Simulation summary

compound, space group, case, method, remark, volume per atom [Å³/atom], observed
K2ZrWO6, P4/mmm, at 6 GPa, DFT (PBEsol), -, 12.8, -
GaAgC, F-43m, -, BLYP, -, 15.4, -
Ni3ZnO4, R-3m, +1% (0001) biaxial strain, rigid-ion Morse (force field), -, 9.3, -
In2PAs, P-4m2, -, DFT (PBEsol), -, 26.8, -
ScY2LaO6, R3, [11-20] axis strained uniaxially by +1%, DFT-LDA, -, 13.6, -
WTa, R-3m, -, DFT (PBE), -, 17.6, -
Hg2PBr, P3m1, -, PBEsol+D3(BJ), -, 24.5, -
TiRb2F6, P-3m1, -, PET-OMat-S (machine-learned potential), -, 17.2, -
InCuO2, P4mm, -, DFT (PBEsol), -, 12.1, InCuO2 (R-3m): volume 13.60 Å³/atom (diffraction)
TiZrHf2N4, Cmmm, under 4 GPa, PET-MAD-S 1.6 (machine-learned potential), -, 11.1, -
GeBiGaTe4, P2, -, PET-OMAD-S (machine-learned potential), -, 30.8, -
AuAgS, Cmcm, -, SevenNet-0 (machine-learned potential), -, 22.1, -
NiCuKO2, Cmcm, -, PBE+U, -, 14.9, -
ZrHfO4, P-3m1, -, PET-OMat-S+D3(BJ) (machine-learned potential), -, 13.8, -
PbIr6Ge, P-6m2, -, SevenNet-l3i5 (machine-learned potential), -, 15.6, -
SiSn, Pm-3m, -, GFN1-xTB (tight binding), -, 17.2, -
NiSr2Ge2O7, P2_12_12, -, PBE+U, -, 15.3, -
MoVO5, I4mm, -, optB88-vdW, -, 16.6, MoVO5 (P4/n): volume 13.30 Å³/atom (diffraction)
MgSiO3, C2/m, [010] axis strained uniaxially by +1.5%, DFT (PBE), -, 10.4, unstrained MgSiO3 (Pbca): volume 10.42 Å³/atom (diffraction)
MgLiC12, P6/mmm, -, r2SCAN meta-GGA, -, 8.6, -
GaN, -, -, SevenNet-l3i5 (machine-learned potential), -, 11.7, volume 11.52 Å³/atom (diffraction)
HgMgSe2, R3m, -, DFT-LDA, -, 26.7, -
MnCdSeTe, R3m, -, DFT (PBEsol), not the ground state, 29.0, -
Ga4TeSeS2, P3m1, [1-100] axis strained uniaxially by +2%, PET-OMAD-S+D3(BJ) (machine-learned potential), -, 22.8, -